Simulation summary

At the PBEsol level, Cd₅HgS₆ in P3m1 shows a ΔE_f of -0.6 eV per atom.
According to BLYP, Al₃PAs₂ in Imm2 (constrained to the Ga₃PAs₂ lattice) has a computed direct band gap of 1.675 eV.
At the LDA level, NaLiS₂ in P3m1 shows a computed VBM–CBM gap of 0.9 eV.
According to HSE06@PBE, LiInO₂ in R-3m (+1.5% axial strain along [0001] at fixed cross-section) has a computed VBM–CBM gap of 3.8 eV. When LiInO2 (I41/amd) is measured, the optical gap is 4.0 eV (from a Tauc plot, at an unstated temperature, by diffuse reflectance, on a powder).